When CsCuMnF5 in Imma is calculated with r²SCAN+U, the density is 4.39 g/cm³ and the energy above competing phases is -13 meV/atom. When rubidium manganese chloride (RbMnCl4) in R-3, #148 is calculated with PBE, the net moment is 0.67 μB/atom. When iron oxide (FeO) in P4_2/mmc, #131 is calculated with r²SCAN+U, the energy above competing phases is 65 meV/atom. When intermetallic KCaBi in Pnma, #62 is calculated with a learned potential, on slabs that it relaxed and DFT didn't, the mean surface energy of the equilibrium shape, from slabs that a learned potential relaxed and DFT didn't is 0.47 J/m², the share of the equilibrium shape on its main form of face, from slabs that a learned potential relaxed and DFT didn't is 28 %, the flatness of the equilibrium shape, from slabs that a learned potential relaxed and DFT didn't is 1.01, the elongation of the equilibrium shape, from slabs that a learned potential relaxed and DFT didn't is 1.2 and the sphericity of the equilibrium shape, from slabs that a learned potential relaxed and DFT didn't is 0.92. We ran HSE06 on FeSi4P4 in P1 and found that its calculated band gap is 1.87 eV. When it is measured, the band gap is 1.18 eV (powder, diffuse reflectance). We ran r2SCAN on Ti3Re3GeSi2 in P-62m and found that its bulk modulus is 230 GPa. When manganese chloride (MnCl2) in P2/m, #10 (transition: Curie) is calculated with r²SCAN+U fit to orders, mean field, the mean-field Curie temperature by the fit to orders is 84 K. We ran HSE06 on lanthanum zinc oxide (La2ZnO4) in I4/mmm, #139 and found that its net moment is 0.00 μB/atom.